Computed values

La5Ru2Zn (Fmmm), Hf substituting for La (3-fold site), 1 in 20
functional: PBEsol
density of states N(E) averaged over approximately E$_F$ ± 0.4 eV: 0.969 states/eV per atom

Ti2Nb4N3 (Cm), Sb substituting for Nb (site 3 of 3), 1 in 12
functional: PBEsol
density of states N(E) averaged over approximately E$_F$ ± 0.4 eV: 0.470 states/eV per atom

Sc$_2$VInN (P4/mmm)
functional: PBEsol
density of states N(E) averaged over approximately E$_F$ ± 0.4 eV: 0.624 states/eV per atom
spin polarization around the Fermi energy: -17.01 %
maximum site-projected spin moment: 0.702 μB

Co2FeAl (Fm-3m)
functional: HSEsol
density of states N(E) averaged over approximately E$_F$ ± 0.4 eV: 0.384 states/eV per atom
spin polarization around the Fermi energy: -31.75 %
maximum site-projected spin moment: 3.158 μB
lab value: CoFe0.5Al0.5 (Pm-3m): ordered moment 2.68 μB (film, 10 nm, for Fe, 300 K, XMCD sum rules)

Sc6SbAs3S2 (P-1), W substituting for Sc (next to 3 As, 2 S and 1 Sb), 1 in 18
functional: HSE06
density of states N(E) averaged over approximately E$_F$ ± 0.4 eV: 0.242 states/eV per atom

Ba$_2$Cu$_4$SnSb$_3$ (P$\bar{4}$m2)
functional: HSEsol
density of states N(E) averaged over approximately E$_F$ ± 0.4 eV: 0.269 states/eV per atom

Mg$_5$Pd (P4/mmm), neutral antisite Mg on the Pd sublattice, simulation box of 24 atoms
functional: r²SCAN+SOC
density of states N(E) averaged over approximately E$_F$ ± 0.4 eV: 0.360 states/eV per atom

VSe$_5$, Nb atom occupying a vanadium lattice site in a sheet, substituted fraction x = 1/6
functional: r²SCAN+D3(BJ)
remark: doubtful
density of states N(E) averaged over approximately E$_F$ ± 0.4 eV: 0.214 states/eV per atom